| Formula | Space group | System | measured | Theory | Volume [Å³ per atom] |
|---|---|---|---|---|---|
| AgBiSnS$_{4}$ | Imma | - | - | GGA-PBEsol | 23.9 |
| Ba$_{2}$Ca$_{2}$SbTe$_{2}$Cl | I4/mmm | - | - | AM05 | 36.8 |
| Cu$_{2}$CdSnSeTe$_{3}$ | Cm | -1.5% uniaxial strain along [010] | - | GGA-PBEsol | 27.8 |
| BaSrAg2As2 | P-3m1 | - | - | GGA-PBEsol | 25.4 |
| Ca$_{2}$ZnNi$_{2}$ | Immm | +1.6% biaxial strain in the (100) plane | - | GGA-PBEsol | 18.7 |
| NaTlTe$_{2}$ | P-6m2 | - | - | GGA-PBEsol | 34.3 |
| Cs$_{6}$Au$_{2}$I$_{3}$Br | C2 | - | - | GGA-PBEsol | 50.8 |
| NbAuLi | Cmme | at 9 GPa | - | PET-OMat-S (machine-learned potential) | 14.9 |
| Nb$_{5}$In | P4/mmm | +1.2% biaxial strain in the (001) plane | - | TM | 18.6 |
| VPb$_{2}$I$_{6}$ | C2/m | - | - | rVV10 | 40.0 |
| MnIr | Pmma | - | MnIr (P4/mmm): volume 13.53 Å³/atom (diffraction) | optPBE-vdW | 13.2 |
| LiK$_{2}$BiBr$_{6}$ | R3 | - | - | r²SCAN | 33.1 |
| HfRhSi$_{2}$ | Pmn2$_{1}$ | - | - | AM05 | 14.7 |
| davemaoite (CaSiO$_{3}$) | Pm-3m | +1% uniaxial strain along [001] | unstrained CaSiO3 (P-1): volume 12.18 Å³/atom (diffraction) | HSE06 | 9.1 |
| Hf2ZnN | R-3m | -1.2% biaxial strain in the (0001) plane | - | HSE06 | 15.4 |
| NaYO2 | P63/mmc | +2% uniaxial strain along [11-20] | unstrained NaYO2 (C2/c): volume 13.62 Å³/atom (diffraction) | PET-OMat-S (machine-learned potential) | 14.5 |